Calculated properties

Task: estimate the DFT-PBEsol result for In3AlO6 in R3.
Answer: computed band gap 1.50 eV

Q: What does DFT-PBE give for InCrV2O8 in C2/m ((001) in-plane biaxial strain of -3%, no out-of-plane cell relaxation)?
A: The largest spin moment on one atom is 2.811 μB.

Q: What does PET-OMAD-S (machine-learned potential) give for CsCl-type LaZn in Pm-3m?
A: The formation energy is -0.35 eV per atom.
In the lab, LaZn (Pm-3m) shows a formation enthalpy of -0.3109 eV/atom (powder, 298 K, solution calorimetry in liquid tin).

Task: estimate the r²SCAN+rVV10 result for trigermanium tetranitride (Ge3N4) in I-43d (remark: doubtful).
Answer: hole mass (harmonic mean over directions) 1.477 m_e

Q: What does DFT-PBEsol give for WMoO6 in P4cc (-1% biaxial strain in the (001) plane) (remark: doubtful)?
A: The hole mass (harmonic mean over directions) is 1.389 m_e.

Q: What does PBE+D3 give for Al2SeS in P-6m2?
A: The mean electron effective mass is 0.51 electron masses.

Task: estimate the MACE-MPA-0 (machine-learned potential) result for AgCuAl in Imm2 (ε_[001] = +2%, uniaxial).
Answer: volume 14.7 Å³ per atom

Task: estimate the DFT-PBE result for δ-molybdenum mononitride in P63mc (ε_[0001] = +1%, uniaxial).
Answer: density of states within about 0.4 eV of the Fermi level 0.421 states/eV per atom and uniaxial stress, positive in tension 5.934 GPa

Q: What does DFT-PBEsol give for MgLa2Ni2 in P4/mbm ((001) in-plane biaxial strain of +2%, no out-of-plane cell relaxation)?
A: The mean in-plane stress, positive in tension is 2.373 GPa.

Q: What does SCAN give for Mg2ZrTiO6 in P4mm?
A: The computed smallest direct gap is 3.640 eV.

Task: estimate the DFT (LDA) result for Ti2InN in P63/mmc (under uniaxial strain of +3% in the [0001] direction, other dimensions fixed).
Answer: mean distance to the nearest neighbour 2.301 Å, shortest distance from N to its first shell of neighbours 2.072 Å and longest distance from N to its first shell of neighbours 2.072 Å

Q: What does r²SCAN+rVV10 give for ZnSnS2 in P-6m2?
A: The computed smallest direct gap is 0.679 eV.

Q: What does PBE+U give for BaGd2S4 in Pnma?
A: The lattice constant a is 12.36 Å, the lattice constant b is 4.102 Å and the lattice constant c is 14.71 Å.

Task: estimate the PET-MAD-S 1.6+D3(BJ) (machine-learned potential) result for Ru4GeSi3 in R3 (+3.6% biaxial strain in the (11-20) plane, other dimensions held).
Answer: energy relative to the unstrained cell 38.53 meV/atom and mean in-plane stress, positive in tension 12.32 GPa

Task: estimate the vdW-DF-C09 result for Fe2InO4 in R-3m.
Answer: density of states within about 0.2 eV of the Fermi level 0.536 states/eV per atom, spin polarisation near the Fermi level -88.80 % and largest spin moment on one atom 3.844 μB

Task: estimate the DFT (LDA) result for MoWS4 in P-6m2 (remark: doubtful: it includes the strain energy of another functional's geometry).
Answer: formation energy -1.07 eV per atom

Task: estimate the DFT-PBEsol result for GaAlO3 in P21 (ε_[100] = +1.5%, uniaxial) (remark: doubtful).
Answer: hole mass (harmonic mean over directions) 4.029 m_e

Q: What does optB88-vdW give for aphthitalite (K3NaS2O8)?
A: The volume is 14.4 Å³ per atom.
When it is measured, the volume is 14.59 Å³/atom (diffraction).

Q: What does PET-OMAD-S+D3(BJ) (machine-learned potential) give for alpha-caesium lead chloride?
A: The volume is 34.2 Å³ per atom.
In the lab, it shows a volume of 35.22 Å³/atom (diffraction).

Task: estimate the DFT-PBEsol result for SnZnSe2 in P4/mmm.
Answer: density of states within about 0.2 eV of the Fermi level 0.499 states/eV per atom and mean Fermi velocity 5.557 10⁵ m/s

Task: estimate the DFT-PBE result for a 2D form of HfTiSe2Te2 (uniaxial strain of +2.4% in the sheet plane, transverse to the shortest primitive vector).
Answer: lattice constant a 3.687 Å, lattice constant b 6.709 Å, mean distance to the nearest neighbour 2.687 Å, height between the outermost atoms 3.621 Å, shortest distance from Ti to its first shell of neighbours 2.619 Å and longest distance from Ti to its first shell of neighbours 2.799 Å

Q: What does DFT-PBEsol give for wurtzite GaAs in P63mc?
A: The shear modulus (Hill average) is 40.16 GPa, the Young's modulus (Hill average) is 100.1 GPa, the elastic constant C11 is 124.2 GPa, the elastic constant C12 is 42.47 GPa and the elastic constant C13 is 29.28 GPa.
Experiment gives GaAs (F-43m) a shear modulus of 46.6 GPa and a Young's modulus of 116 GPa.

Task: estimate the DFT-r2SCAN result for Ni2In2Bi in P3m1.
Answer: density of states within about 0.2 eV of the Fermi level 0.500 states/eV per atom

Q: What does DFT-PBEsol give for K5AuO2I2 in Pbam (under 1 GPa)?
A: The longest distance from O to its first shell of neighbours is 2.015 Å and the change in volume is -3.638 %.

Task: estimate the rev-vdW-DF2 result for Ge2Bi2Te5 in R3m (-1.5% uniaxial strain along [1-100]) (remark: doubtful: the gap is so narrow that the bands may be crossed or inverted).
Answer: computed smallest direct gap 0.354 eV

Task: estimate the DFT-PBE result for Hf2Zr3CN4 in I4mm (ε_[110] = -1%, uniaxial).
Answer: mean transverse strain 0.174 %

Task: estimate the DFT (LDA) result for Au3Zn in Pm-3m.
Answer: elastic constant C44 50.47 GPa, Poisson's ratio (Hill average) 0.425, longitudinal speed of sound in a polycrystal 3.558 km/s, transverse speed of sound in a polycrystal 1.285 km/s and elastic Debye temperature 172.5 K

Q: What does DFT-PBEsol give for anatase-type tin(IV) oxide (biaxially strained by -3% in the (100) plane) (remark: doubtful)?
A: The hole mass (harmonic mean over directions) is 2.438 m_e.

Task: estimate the SevenNet-l3i5 (machine-learned potential) result for TiTaCoAl5 in P4/mmm.
Answer: bulk modulus 125 GPa

Task: estimate the HSE06@PBE result for Cd6STe5 in P-4m2.
Answer: computed smallest direct gap 1.293 eV

Q: What does SevenNet-0 (machine-learned potential) give for Pb2HfRuO6 in C2/m (remark: without LO-TO splitting)?
A: The highest zone-center phonon frequency is 699 cm⁻¹.

Q: What does DFT-PBEsol give for PbGe3Se4 in Cm?
A: The density is 6.481 g/cm³, the mean distance to the nearest neighbour is 2.693 Å, the lattice constant a is 11.52 Å, the lattice constant b is 8.071 Å, the lattice constant c is 4.083 Å and the β of the conventional cell is 91.13 °.